B8 magnesium telluride
functional: SevenNet-0 (machine-learned potential)
V/N: 27.0 Å³ per atom
lab value: MgTe (P63mc): volume = 32.42 Å³/atom (diffraction)

MoN5Nb4 (space group Amm2, orthorhombic)
functional: DFT-PBEsol
enthalpy of formation: -1.18 eV/atom

ScGe (scandium monogermanide) (space group Cmcm, orthorhombic), +3% shear deformation between [001] and [100]
functional: PET-OMAD-S (machine-learned potential)
remark: without LO-TO splitting
highest phonon wavenumber at q = 0 (without LO–TO splitting): 280 cm-1

ordered Ta0.5Nb1.5Ni (space group Amm2, orthorhombic), -2.4% equibiaxial strain in (100), other strain components zero
functional: HISS
average DOS within approximately ±0.2 eV of the Fermi level: 0.559 states/eV per atom
E_strain: 25.18 meV/atom
half-trace of the in-plane stress tensor (compression negative): -11.90 GPa

Mg5O6Zn (space group P-3m1, trigonal), biaxial ε_∥ = +2.25%, (0001) plane
functional: DFT-PBEsol
V/N: 9.7 Å³ per atom

CsAlTe2 (space group C2/c)
functional: r2SCAN+D3(BJ)
enthalpy of formation: -1.00 eV/atom

half-Heusler PdSbY
functional: r2SCANh
V/N: 23.5 Å³ per atom

Ba3Se5Ti (space group I4/mcm, tetragonal)
functional: DFT-PBEsol
calculated VBM–CBM gap: 0.94 eV

ordered SnS0.4Se0.4Te0.2 (space group R3m, rhombohedral), biaxial ε_∥ = -2.4%, (10-10) plane
functional: PET-OMat-S (machine-learned potential)
V/N: 27.7 Å³ per atom

rhombohedral graphite (carbon) (space group R-3m, rhombohedral), uniaxially strained by +2% along [11-20], zero transverse strain
functional: DFT (LDA)
frequency of the lowest Γ-point optical mode (negative values denote imaginary frequencies): 881.7 cm-1

O8P2PbZr (space group P-3m1, trigonal)
functional: SevenNet-0 (machine-learned potential)
enthalpy of formation: -2.45 eV/atom

NaCl-type zinc telluride
functional: r2SCAN+SOC
average DOS within approximately ±0.2 eV of the Fermi level: 0.494 states/eV per atom